When TiF₂Br₂ [Cmmm] is calculated with PET-MAD-S 1.6+D3(BJ) (machine-learned potential), the volume per atom is 24.3 Å3/atom.
When InTl₃S₄ [I422] is calculated with r2SCAN, the volume per atom is 26.5 Å3/atom.
We ran PBEsol on Al₄PSb₃ [Amm2] (remark: doubtful) and found that its volume per atom is 26.9 Å3/atom.
When Al2AsSb [P-4m2] is calculated with r2SCAN+D3(BJ), the volume per atom is 25.7 Å3/atom.
When hcp Cs is calculated with LDA, the volume per atom is 101.3 Å3/atom. Measurements on Cs (Im-3m) find a volume of 111.66 Å³/atom (78 K, diffraction).
When Zr₃NbHf₂C₃N₃ [P31m] is calculated with SevenNet-l3i5 (machine-learned potential), the volume per atom is 12.3 Å3/atom.
We ran r2SCAN on SnZnO₃ [C2/m] and found that its volume per atom is 12.2 Å3/atom.
When In₂Ga₂P₃Bi [Cm] is calculated with PBEsol, the volume per atom is 25.2 Å3/atom.
We ran r2SCAN+D3(BJ)-ATM on Ga₂InAs₃ [Imm2] and found that its volume per atom is 24.3 Å3/atom.
We ran PBE on AlGaSc₂O₆ [R3] and found that its volume per atom is 10.5 Å3/atom.
We ran PBE on Ru₂Mg₃ [P4₁32] and found that its volume per atom is 16.8 Å3/atom. In experiments on it, the volume is 16.68 Å³/atom (293 K, diffraction).
When InAlGa2S6 [Cm] is calculated with PBEsol, the volume per atom is 20.1 Å3/atom.